How well do first-principles methods describe melilite-type K2CoV2O7?

Lattice constant a: calculated: PBE+U 8.578 Å; r2SCAN 8.42 Å | measured: 8.457 Å (powder X-ray diffraction)
Lattice constant c: calculated: PBE+U 5.718 Å; r2SCAN 5.575 Å | measured: 5.573 Å (powder X-ray diffraction)